First-principles data

PBEsol predicts that MoP in No. 109 has a bulk modulus of 239 GPa. Experimentally, MoP (WC-type hexagonal, P-6m2) has a bulk modulus of 213 GPa (powder, 300 K, high-pressure synchrotron XRD).
SevenNet-l3i5 (machine-learned potential) gives CaCP$_{2}$ in No. 166 (remark: doubtful: it relaxed to a cell whose proportions differ from the given one's by over 8%) a bulk modulus of 41 GPa.
PET-OMAD-S (machine-learned potential) gives ScAl$_{3}$N$_{4}$ in No. 156 a volume of 11.4 Å³ per atom.
PBE predicts that Ge$_{2}$SiC in No. 115 (-1.5% isotropic strain within the (001) plane) has a volume of 16.6 Å³ per atom.